Calculations on WSTe (P2/m, #10) (fixed TiSTe cell) with DFT (LDA) yield a calculated bandgap energy of 0.00 eV.
With SCAN, we obtain for Rb₂TeO₂F₄ (I4/m, #87) a mean atomic volume of 18.7 Å³ per atom.
With DFT (PBEsol), we obtain for Ni2AgCu2Al5 (C2/m) an average DOS within approximately ±0.2 eV of the Fermi level of 0.282 states/eV per atom.
With DFT (r2SCAN), we obtain for Ti₃Pb₂CaO₉ (Cmmm, #65) (at a pressure of 4.5 GPa) (remark: doubtful) an effective mass of electrons of 0.67 mₑ.
Calculations on AuScP₂Se₆ (P-31c, #163) with rev-vdW-DF2 yield a hole conductivity effective mass (directional harmonic mean) of 0.890 mₑ.
With DFT (r2SCAN), we obtain for Cu₂SrPF₈ (P-1, #2) a mean atomic volume of 14.2 Å³ per atom.
With HSE03, we obtain for Pd₁₂TiHf₃ (P-3m1, #164) an average DOS within approximately ±0.4 eV of the Fermi level of 0.184 states/eV per atom.
With PET-OMAD-S (machine-learned potential), we obtain for WNb₂Si₃C₆ (P3m1, #156) (uniaxially strained by +1% along [1-100]) a strain energy of 0.975 meV atom⁻¹ and a uniaxial stress σ (positive in tension) of 2.600 GPa.
With hybrid DFT (HSE06), we obtain for CaNi2GeSi (P4/nmm) an average DOS within approximately ±0.2 eV of the Fermi level of 0.357 states/eV per atom.
With DD-r2SCANH, we obtain for C₄H₁₂F₄O₂Se₂Sn₂ (P-1, #2) (at a pressure of 2 GPa) a calculated minimum direct band gap of 6.275 eV.
With DFT (r2SCAN), we obtain for AlWO₄ (C2/m, #12) (ε_biax = +2.4% in the (001) plane, all other strains zero) (remark: doubtful) an effective mass of electrons of 2.39 mₑ.
With DFT (LDA), we obtain for SnSi₈C (R3m, #160) an average DOS within approximately ±0.2 eV of the Fermi level of 0.109 states/eV per atom.
Calculations on PtCo₂PdGe₂ (Amm2, #38) with HSE12s yield an average DOS within approximately ±0.4 eV of the Fermi level of 0.239 states/eV per atom and a maximum local spin moment of 1.907 μB.
With hybrid DFT (HSE06), we obtain for GaCaAsO (P6₃mc, #186) an effective mass of electrons of 0.28 mₑ.
With PET-OMat-S (machine-learned potential), we obtain for Ni3In (P63/mmc) (-1.6% uniaxial strain along [0001]) a mean atomic volume of 12.9 Å³ per atom.
With DFT (r2SCAN), we obtain for NiPtCoSi₃ (Pmm2, #25) (under biaxial strain of +1% in the (100) plane) an a of 3.661 Å, a b lattice parameter of 3.834 Å, a unit cell dimension c of 5.786 Å, a ρ of 8.118 g/cm³, a nearest-neighbor distance averaged over all atoms of 2.322 Å and a shortest center-to-vertex distance in the Ni coordination polyhedron of 2.274 Å.
With PET-OMat-S (machine-learned potential), we obtain for B₄P₂AsSb (P3m1, #156) a G_VRH of 113.8 GPa, a Hill-averaged Young's modulus of 264.3 GPa, a C11 of 286.3 GPa, a C12 of 61.00 GPa, a C13 of 32.03 GPa and a C33 of 349.6 GPa.
Calculations on Ba2SnO4 (Fddd) with DFT (LDA) (remark: doubtful: it includes the strain energy of another functional's geometry) yield a ΔHf of -2.59 eV atom⁻¹.
With hybrid DFT (HSE06), we obtain for chalcopyrite InAgS₂ (I-42d, #122) a calculated bandgap energy of 1.49 eV. In experiments on it, the band gap is 1.87 eV (tetragonal chalcopyrite).
With r2SCAN+rVV10, we obtain for Nb₂FePb₃O₉ (P-3m1, #164) (fixed Ba₃FeNb₂O₉ cell) a magnetic moment per atom of 0.27 μ_B/atom.
With DFT (PBEsol), we obtain for CoFeSi (P6₃/mmc, #194) a mean atomic volume of 10.6 Å³ per atom.
Calculations on Ga₄SiC₄ (P6₃mc, #186) (under biaxial strain of +1.5% in the (0001) plane) with MACE-MPA-0 (machine-learned potential) yield a mean atomic volume of 12.2 Å³ per atom.
With DFT (r2SCAN), we obtain for In₆N₃PAs₂ (P3m1, #156) (P3m1 ordering, 8% unlike pairs) a ΔHf of -0.03 eV atom⁻¹.
With DFT (r2SCAN), we obtain for Ga₂Al₃MnY₃ (P-62m, #189) (fixed Y₃MnAl₃Si₂ cell) a nearest-neighbor distance averaged over all atoms of 2.750 Å and an average distance from the Ga site to its 9 nearest neighbors of 2.864 Å.
With DFT (PBEsol), we obtain for MoMgO₄ (P4/nbm, #125) an onset of the high-absorption region (α ≥ 10/μm) of 3.061 eV, a 589 nm reflectivity of 21.74 %, a refractive index at 589 nm of 2.747, an imaginary part of the refractive index at 589 nm of 0.000, a refractive index at 193 nm of 2.475 and an imaginary part of the refractive index at 193 nm of 1.146. As measured, MoMgO4 (C2/m) has a refractive index of 1.84 (powder, at 589 nm, greatest principal value, grain immersion in white light).
Calculations on InFe₆Sb (P4/mmm, #123) with DFT (LDA) yield an average DOS within approximately ±0.2 eV of the Fermi level of 0.950 states/eV per atom, a near-EF spin polarization of -72.04 %, a maximum local spin moment of 2.254 μB, a MAE per atom (> 0 for easy axis) of 0.007 meV atom⁻¹, a volumetric magnetocrystalline anisotropy Kmc (positive for easy axis, negative for easy plane) of 0.093 MJ/m³ and an orbital magnetic moment of the most magnetic element of 0.064 μB.
With DFT (r2SCAN), we obtain for ScPb2VO6 (P4/mmm) a mean atomic volume of 12.6 Å³ per atom.
With DFT (LDA), we obtain for Li₁₂As₂BiP (Imm2, #44) (uniaxially strained by -2.4% along [010]) a calculated bandgap energy of 0.34 eV.
With HSEsol+SOC, we obtain for Ti3GaC (Pm-3m) (+1.5% biaxial strain in the (001) plane) a calculated bandgap energy of 0.00 eV.
With hybrid DFT (HSE06), we obtain for Ta2Mn4GeSi (P4/mmm) (on the lattice of V2Mn4GeSi) a C33 of 695.2 GPa, a C44 of 96.89 GPa, an isotropic Poisson ratio (VRH) of 0.333, a polycrystalline longitudinal sound velocity of 6.913 km s⁻¹, an isotropic aggregate VS of 3.459 km s⁻¹ and a ΘD (elastic) of 515.5 K.
Calculations on CdZnK₂As₂ (P-4m2, #115) with DFT (r2SCAN) (remark: doubtful) yield a hole conductivity effective mass (directional harmonic mean) of 0.473 mₑ.
Calculations on Ti3PtS8 (R-3m) (at 4.5 GPa) with rev-vdW-DF2 yield a mean atomic volume of 17.7 Å³ per atom.